Computed values

DFT-LDA predicts that the (11-20) surface of InGaSb2 (space group P3m1) (6.7 Å film) has a theoretical lowest direct band-gap energy E_dir of 0.929 eV. In the lab, bulk Ga0.5In0.5Sb (alloy, F-43m) shows a band gap of 0.34 eV.
DFT (PBE) predicts that the (11-20) facet of Cl2CuNa (space group No. 156) (6.1 Å thick layer) has a theoretical lowest direct band-gap energy E_dir of 2.269 eV.
DFT-LDA predicts that a 2D sheet of molybdenum sulfoselenide (space group No. 164) (number of layers: 2) has a theoretical lowest direct band-gap energy E_dir of 1.616 eV.
PBEsol+D3(BJ) gives the (010) facet of HgS4Zn3 (space group No. 8) (3.9 Å thick layer) a theoretical lowest direct band-gap energy E_dir of 2.683 eV.
DFT (PBEsol) predicts that the (110) facet of zinc-blende aluminium nitride (4.6 Å thick layer) has a theoretical lowest direct band-gap energy E_dir of 2.100 eV. In the lab, AlN (F-43m) shows a smallest direct gap of 5.93 eV (film, spectroscopic ellipsometry).
AM05 gives GeSiO4 (space group P-421m) a theoretical lowest direct band-gap energy E_dir of 2.707 eV.
HSE06@PBE gives a 2D sheet of Bi2SSeTe (space group No. 160) (number of layers: 3) a theoretical lowest direct band-gap energy E_dir of 1.026 eV.
HSE06@PBE predicts that the (11-20) facet of CdPbSSe (space group No. 160) (8.1 Å thick layer) has a theoretical lowest direct band-gap energy E_dir of 2.476 eV.
PBE0@PBE predicts that the (110) surface of SnS2 (space group I-42d) (8.7 Å film) has a theoretical lowest direct band-gap energy E_dir of 3.356 eV. As measured, bulk SnS2 (CdI2 type, P-3m1) has a smallest direct gap of 2.88 eV (single crystal, forbidden direct transitions, optical absorption).
DFT (PBEsol) gives the (100) facet of Cd2S2SeZn (space group No. 119) (4.1 Å thick layer) a theoretical lowest direct band-gap energy E_dir of 1.932 eV.
HSE06@PBE predicts that the (100) facet of AlAs5Ga4 (space group No. 44) (8.1 Å thick layer) has a theoretical lowest direct band-gap energy E_dir of 1.636 eV. In experiments on Al0.2Ga0.8As (alloy, F-43m), the band gap is 1.76 eV (film, low temperature, -400 mV bias, photocurrent onset).
HSE06@PBE predicts that the (010) facet of Al2GaN3 (space group No. 44) (4.7 Å thick layer) has a theoretical lowest direct band-gap energy E_dir of 3.318 eV. In experiments on Al2GaN3 (alloy, P63mc), the band gap is 4.87 eV (film, optical transmittance and reflectance).